Computed values

Q: What does PET-OMat-S (machine-learned potential) give for CSi4 [C2/m]?
A: The volume is 16 Å³/atom.

Q: What does LDA give for RhRb2CsF6 [R-3]?
A: The volume is 18 Å³/atom.

Task: estimate the GGA-PBEsol result for Cd5MgS4Te2 [Pmm2].
Answer: volume 27 Å³/atom

Q: What does rev-vdW-DF2 give for tin(II) selenide [Fmm2] (at 1 GPa)?
A: The volume is 28 Å³/atom.
Measurements on SnSe (Fm-3m) at ambient pressure find a volume of 27.27 Å³/atom (diffraction).

Task: estimate the r²SCAN result for NiPtCoMn [Pmmm] (+0.75% biaxial strain in the (001) plane).
Answer: volume 13 Å³/atom

Task: estimate the rVV10 result for Zr3S2Se4 [P-3m1].
Answer: volume 25 Å³/atom

Task: estimate the MN15 result for AgCd2AlSe4 [I-42m].
Answer: volume 26 Å³/atom

Q: What does r²SCAN give for ZrKTe2 [R3m]?
A: The volume is 32 Å³/atom.

Task: estimate the GGA-PBEsol result for Mg2RaS2O [Immm].
Answer: volume 21 Å³/atom

Task: estimate the SOGGA11 result for SnCaTe2 [P4/mmm] (-3% biaxial strain in the (001) plane).
Answer: volume 30 Å³/atom

Task: estimate the EAM (force field) result for B2 AlPd [Pm-3m] (+1.2% biaxial strain in the (001) plane).
Answer: volume 16 Å³/atom

Q: What does SCAN give for Ta3Nb2CN4 [P-6m2]?
A: The volume is 11 Å³/atom.

Q: What does r2SCAN+D3(BJ) give for 4H-elemental silver [P63/mmc]?
A: The volume is 17 Å³/atom.
As measured, Ag (P63/mmc) has a volume of 18.04 Å³/atom (diffraction).

Task: estimate the HSE06 result for GaAlNi4Hf4Sb2 [I-4].
Answer: volume 18 Å³/atom

Task: estimate the r²SCAN result for Si4C3Ge [I-42m].
Answer: volume 13 Å³/atom

Task: estimate the optPBE-vdW result for Ir2ZrSSe5 [Cm].
Answer: volume 23 Å³/atom

Q: What does rVV10 give for SrPbCu2O2S2 [P3m1]?
A: The volume is 19 Å³/atom.

Q: What does rSCAN give for V2WSi2 [P4/mbm]?
A: The volume is 13 Å³/atom.

Q: What does r²SCAN give for Al2Ga4Sb3As3 [P-4m2]?
A: The volume is 26 Å³/atom.

Task: estimate the r²SCAN result for Ta2ZrHf3N6 [C2].
Answer: volume 11 Å³/atom

Q: What does r²SCAN give for Au3BaSi [R3m]?
A: The volume is 23 Å³/atom.

Task: estimate the r²SCAN result for SnZnAgNaS4 [I-4].
Answer: volume 24 Å³/atom

Q: What does BEEF-vdW give for Al7Ag [P4/mmm]?
A: The volume is 17 Å³/atom.

Q: What does GGA-PBEsol give for Ti3ZrHf2N6 [C2/m] (-1.6% uniaxial strain along [100])?
A: The volume is 10 Å³/atom.